Computed values

crystal, symmetry, system, method, remark, result, measured
CrAsS₂, #12, lattice parameters set to CrSbS₂ values, r2SCAN, -, mean distance to the nearest neighbour 2.478 Å; mean distance from the As site to its 2 nearest neighbours 2.660 Å, -
ordered GaTe₀.₅Se₀.₅, #164, -, rev-vdW-DF2, -, theoretical band gap 0.37 eV, "GaTe0.5Se0.5 (alloy, monoclinic, C2/m): band gap 1.8 eV (nanostructure, photoluminescence)"
Ni₈Al, #139, -, EAM (force field), without LO-TO splitting, top optical phonon 327 cm-1, -
ordered Ga₀.₄Al₀.₆As₀.₂Sb₀.₈, #8, uniaxial [010] strain of +2%, PBEsol, -, mean electron mass 0.05 m_e, -
Ge9Sn, I-4, -1.6% biaxial strain in the (001) plane, r2SCAN, -, volume 23.4 Å³/atom, -
CsInSnF₆, #149, -, r²SCAN+D3(BJ), -, theoretical smallest direct gap 4.273 eV, -
Al2GeSe, I-42d, -0.8% biaxial strain in the (001) plane, PBEsol, -, mean electron mass 0.32 m_e, -
Mn₃FeCo₂Ni₆, #25, (001)-plane biaxial strain: +1%, HISS, -, net moment 1.83 μB/atom, -
NaTaO2, R3m, -, SevenNet-l3i5 (machine-learned potential), -, shear modulus (Hill average) 93.47 GPa; Young's modulus (Hill average) 244.2 GPa; elastic constant C11 411.1 GPa; elastic constant C12 194.8 GPa; elastic constant C13 102.8 GPa; elastic constant C33 313.2 GPa, -
ZnCd2Sn3O6, P4mm, -, r²SCAN+rVV10, -, theoretical band gap 0.00 eV, -
ordered Sc₄.₅Al₁.₅N, #164, -, HSE06, "doubtful: the average over energy may be far from the value at the Fermi level itself, and can even change the other way", density of states within about 0.4 eV of the Fermi level 0.643 states/eV per atom, -
BiGa₃N₄, #25, -, PET-OMat-S (machine-learned potential), without LO-TO splitting, top optical phonon 629 cm-1, -
Lu₂NO, #166, -, BEEF-vdW, doubtful: it includes the strain energy of another functional's geometry, energy of formation -2.29 eV/atom, -
TaNi₅, #216, -, r2SCAN, -, energy of formation -0.21 eV/atom, -
Zn2Pb2SSe2Te, Amm2, -, HSE06, -, onset of strong absorption (10 per μm) 2.174 eV; reflectance at 589 nm 32.11 %; refractive index at 589 nm 3.594; extinction coefficient at 589 nm 0.269; refractive index at 193 nm 1.640; extinction coefficient at 193 nm 1.922, -
LiHfIrSi, #216, -, PBEsol, -, bulk modulus 180 GPa, -
Ti₄AlC₂Se, #187, -, PET-MAD-S 1.6 (machine-learned potential), without LO-TO splitting, top optical phonon 599 cm-1, -
AgBiS, P1, -, r2SCAN, -, density 7.288 g/cm³; mean distance to the nearest neighbour 2.535 Å; lattice constant a 4.414 Å; lattice constant b 5.839 Å; lattice constant c 6.381 Å; mean distance from the Ag site to its 3 nearest neighbours 2.536 Å, -
potassium trichloride (KCl₃), #166, -, PBEsol, -, elastic constant C11 11.00 GPa; elastic constant C12 8.89 GPa; elastic constant C13 9.64 GPa; elastic constant C33 22.51 GPa; elastic constant C44 0.38 GPa, -
Co₃Al₂, #123, (001)-plane biaxial strain: +1.5%, MEAM (force field), -, "energy relative to the unstrained cell 4.078 meV/atom; mean in-plane stress, positive in tension 3.630 GPa", -
Co3PdNi2, Amm2, -, PET-OMat-S (machine-learned potential), without LO-TO splitting, top optical phonon 271 cm-1, -
Zr2FeIr2CoAl2, P-4m2, -, PBEsol+DMFT, -, largest lasting moment of a d shell in the paramagnet 0.612 μB; largest instantaneous moment of a d shell 1.695 μB; mass enhancement of the quasiparticles 1.886, -
LiNbFeSn, F-43m, -0.5% biaxial strain in the (001) plane, PET-OMat-S (machine-learned potential), -, volume 14.5 Å³/atom, -
Hf₂Co, #140, lattice parameters set to Ta₂Co values, SevenNet-0 (machine-learned potential), -, bulk modulus 208 GPa, -